DFT results

At the DFT-PBEsol level, InAl3N3As (Pm) shows a volume of 14.1 Å3/atom.
According to r²SCAN+rVV10+SOC, AgC2N3 (Pnma) (+2% biaxial strain in the (001) plane) has a volume of 13.9 Å3/atom. In experiments on unstrained AgC2N3 (Pnma), the volume is 14.53 Å³/atom (diffraction).
At the DFT-r2SCAN level, ordered YSc0.5Al0.5N2 (Pmmm) shows a volume of 12.6 Å3/atom.
According to DFT-r2SCAN, ordered Mg0.75Cd0.25O (Imm2) has a volume of 12.2 Å3/atom.
According to optPBE-vdW, Sr2CuAg3Te4 (C222) has a volume of 27.7 Å3/atom.
At the DFT-r2SCAN level, Ba3P2O2Se6 (P-3m1) (-1.5% biaxial strain in the (0001) plane) shows a volume of 27.5 Å3/atom.
At the DFT-r2SCAN level, Ti3TaNb2W3Al3 (Imm2) (-1% biaxial strain in the (001) plane) shows a volume of 16.3 Å3/atom.
At the DFT-r2SCAN level, the Al-Au-Zn compound Al3Au2Zn (P4/mmm) shows a volume of 16.3 Å3/atom.
According to DFT-PBEsol, Ge6S5Se (P-3m1) has a volume of 19.4 Å3/atom.
At the HSEsol+SOC level, rhodium copper germanide (Rh2CuGe) (Fm-3m) shows a volume of 12.6 Å3/atom.
According to PET-OMat-S (machine-learned potential), ordered Mg0.25Cd0.75S0.25Se0.75 (R3m) has a volume of 28.2 Å3/atom.
According to DFT-r2SCAN, the Ca-Ti-Pt compound CaTi2Pt2 (I4/mmm) has a volume of 20.1 Å3/atom.
At the DFT-HSE06 level, ordered Cd0.75Zn0.25Te0.75S0.25 (Pmm2) shows a volume of 30.9 Å3/atom.
According to DFT-HSE06, TaTi2Mo3 (P4/mmm) has a volume of 15.9 Å3/atom.
At the PET-OMAD-S (machine-learned potential) level, rocksalt WN shows a volume of 10.0 Å3/atom. Experiment gives WN (P-6m2) a volume of 10.23 Å³/atom (diffraction).
At the DFT-PBEsol level, the Ba-Ga-Sn compound BaGa3Sn (I4mm) shows a volume of 24.2 Å3/atom.
According to HSEsol+SOC, tantalum ruthenium nitride (TaRuN2) (P321) has a volume of 10.7 Å3/atom.
At the HISS level, tetragonal BaTiO3 (P4mm) shows a volume of 12.7 Å3/atom. Measurements on it find a volume of 12.86 Å³/atom (diffraction).
According to LAK, the Ti-Pd compound TiPd2 (I4/mmm) (+3% axial strain in the [100] direction) has a volume of 16.1 Å3/atom.
At the DFT-PBEsol level, ordered PbHgSe1.5Te0.5 (R3m) shows a volume of 34.6 Å3/atom.
At the PET-OMAD-S (machine-learned potential) level, strontium fluoride (SrF2) (P-62m) shows a volume of 14.3 Å3/atom. Measurements on SrF2 (Fm-3m) find a volume of 16.26 Å³/atom (diffraction).
According to PET-MAD-S 1.6 (machine-learned potential), ordered Cd0.75Zn0.25S0.5Te0.5 (Pmm2) has a volume of 28.3 Å3/atom.
At the MS-PBEl level, rocksalt YSb shows a volume of 29.9 Å3/atom. Measurements on it find a volume of 29.28 Å³/atom (diffraction).
At the DFT-PBEsol level, the Rh-Cu compound RhCu7 (P4/mmm) shows a volume of 11.7 Å3/atom.